Calculated properties

r²SCAN+D3(BJ)-ATM predicts that β-TaNO has an average volume per atom of 11 Å³ per atom. Experiment gives TaNO (P21/c) a volume of 10.66 Å³/atom (diffraction).